Computed values

Crystal, Space group, System, Theory, Remark, Result, experimental value
MoTa4, "R-3m, No. 166", +1.5% axial strain in the [11-20] direction, PBEsol, -, "average DOS within approximately ±0.2 eV of the Fermi level 1.057 states/eV per atom; energy difference ΔE with respect to the unstrained lattice 2.140 meV atom⁻¹; σ (uniaxial, tension positive) 2.661 GPa", -
MoTa2Si6, "C222, No. 21", -, PBEsol, -, formation energy per atom -0.6 eV per atom, -
CuAu-type copper indium sulfide, -, biaxially strained by -1% in the (001) plane, HSE06, -, lowest optical phonon frequency at Γ (imaginary shown as negative) 68.19 cm-1, -
CrSi2 (chromium disilicide), "Fddd, No. 70", biaxially strained by +2% in the (001) plane, revM06, -, calculated VBM–CBM gap 2.1 eV, "unstrained CrSi2 (C40, P6222): band gap 0.35 eV (thermal gap, resistivity and Hall effect)"
Cd4Sr2Ba2Si3Ge, "I4mm, No. 107", -, HSE06, -, formation energy per atom -0.4 eV per atom, -
Al2AuAgLa8, "I4/mmm, No. 139", -, HSE06, "doubtful: the cells may differ in a second way, such as a distortion that only some of them made, so their differences needn't come from the stated change", maximum phonon frequency at Γ (simulation cell) 224.6 cm-1, -
Os4YLa, "F-43m, No. 216", -, WC, -, average DOS within approximately ±0.2 eV of the Fermi level 1.143 states/eV per atom, -
Sn2SiC, "P3m1, No. 156", "ε = +2% along [0001], all other strain components zero", r2SCAN, -, average nearest-neighbor distance ⟨dNN⟩ 2.331 Å; minimum first-shell distance around C 2.236 Å; maximum distance from C to its first-shell neighbors 2.341 Å, -
AlTl2LiCl6, "Fm-3m, No. 225", -, HSE06, -, calculated min. direct gap 5.306 eV, -
Cu2Sb-type MnAlGe, P4/nmm, -2% biaxial strain in the (110) plane, r2SCAN, -, total magnetic moment per atom 0.8 μ_B/atom, "unstrained MnAlGe (Cu2Sb type, P4/nmm): saturation moment per atom 0.567 μB (spontaneous moment)"
InSi5, "P4/mmm, No. 123", -, PBEsol, -, B0 66 GPa, -
Al2BiLaO6, "Imm2, No. 44", +1.5% axial strain in the [100] direction, PBEsol, -, volume per atom 11 Å3/atom, -
InGaTe, P3m1, +1% uniaxial strain along [0001], PET-OMAD-S (machine-learned potential), -, volume per atom 26 Å3/atom, -
YVO4, P4/nbm, -, rSCAN, doubtful: it includes the strain energy of another functional's geometry, E − E(I41/amd) 73.12 meV atom⁻¹, -
TiNb2SiC4, "P3m1, No. 156", -, LDA+SOC, -, average DOS within approximately ±0.2 eV of the Fermi level 0.492 states/eV per atom, -
NiMo, "P2_1/m, No. 11", -, EAM (force field), -, volume per atom 14 Å3/atom, -
WAs2 (tungsten diarsenide), "P6_422, No. 181", with the lattice vectors of TaAs2, r2SCAN, doubtful, average DOS within approximately ±0.2 eV of the Fermi level 0.602 states/eV per atom, -
In2Ir2B, "Immm, No. 71", under 3 GPa pressure, PBEsol, -, volume per atom 15 Å3/atom, -
ZnGeP2 (zinc germanium phosphide), "P-4m2, No. 115", -, SevenNet-0 (machine-learned potential), -, volume per atom 20 Å3/atom, ZnGeP2 (I-42d): volume 20.05 Å³/atom (diffraction)
AlCuCo2, "Fm-3m, No. 225", -, PBEsol, -, calculated VBM–CBM gap 0.0 eV, -
WMoSiGe3, Cm, -, r2SCAN, -, volume per atom 15 Å3/atom, -
GaAlNa2S4, "I-4, No. 82", -, OFR2, -, calculated VBM–CBM gap 3.3 eV, -
Fe6Co4NiPt, C2/m, -, r2SCAN, doubtful: it relaxed to a cell whose proportions differ from the given one's by over 8%, formation energy per atom -0.2 eV per atom, -
Al3NiCoRu, "P4mm, No. 99", -, PBEsol, -, average DOS within approximately ±0.4 eV of the Fermi level 0.446 states/eV per atom; maximum phonon frequency at Γ (simulation cell) 394.6 cm-1, -